Simulation summary

tetragonal Ca3AuSn2 [P4/mmm, no. 123] / r²SCAN / a: 3.581 Å / length of lattice vector c: 12.39 Å / mass per unit volume: 5.793 g/cm3 / mean nearest-neighbor separation: 3.230 Å
rhombohedral ThOsH6 [R-3m, no. 166], pressure: 4 GPa / r²SCAN / a: 4.503 Å / length of lattice vector c: 11.44 Å / mass per unit volume: 10.62 g/cm3 / mean nearest-neighbor separation: 1.778 Å / minimum distance from H to its nearest neighbors: 1.679 Å / longest H bond length in the first coordination shell: 1.679 Å
NiAs-type IrSn, pressure: 3 GPa / r²SCAN / a: 3.965 Å / length of lattice vector c: 5.610 Å / mass per unit volume: 13.52 g/cm3 / mean nearest-neighbor separation: 2.685 Å / minimum distance from Sn to its nearest neighbors: 2.685 Å / longest Sn bond length in the first coordination shell: 2.685 Å [measured: IrSn (NiAs type (B8), P63/mmc) at ambient pressure: a = 3.99, c = 5.57 Å]
BaMg2O3 [Immm] / PBEsol / a: 3.569 Å / unit-cell parameter b: 4.181 Å / length of lattice vector c: 10.60 Å / mass per unit volume: 4.910 g/cm3 / mean nearest-neighbor separation: 2.153 Å
rock-salt lead monoselenide / PBEsol / a: 6.102 Å / mass per unit volume: 8.364 g/cm3 / mean nearest-neighbor separation: 3.051 Å [measured: a = 6.121 Å (rock-salt), density = 8.1 g/cm³ (clausthalite, cubic, single crystal)]
rhombohedral CsIrTe2 [R-3m, no. 166], +1.5% [0001] uniaxial strain / r²SCAN / a: 4.149 Å / length of lattice vector c: 25.19 Å / mass per unit volume: 7.698 g/cm3 / mean nearest-neighbor separation: 2.980 Å / minimum distance from Ir to its nearest neighbors: 2.712 Å / longest Ir bond length in the first coordination shell: 2.712 Å
SrCdAsI [R-3m], +2% biaxial strain in the (0001) plane / r2SCAN+D3(BJ) / a: 4.599 Å / length of lattice vector c: 43.36 Å / mass per unit volume: 5.042 g/cm3 / mean nearest-neighbor separation: 3.010 Å / minimum distance from Cd to its nearest neighbors: 2.783 Å / longest Cd bond length in the first coordination shell: 2.786 Å
D03 Fe3Ga, pressure: 2 GPa / r²SCAN / a: 5.771 Å / mass per unit volume: 8.197 g/cm3 / mean nearest-neighbor separation: 2.499 Å / minimum distance from Ga to its nearest neighbors: 2.499 Å / longest Ga bond length in the first coordination shell: 2.499 Å / change in cell volume: -1.167 % [measured: Fe3Ga (Fm-3m) at ambient pressure: a = 5.812 Å]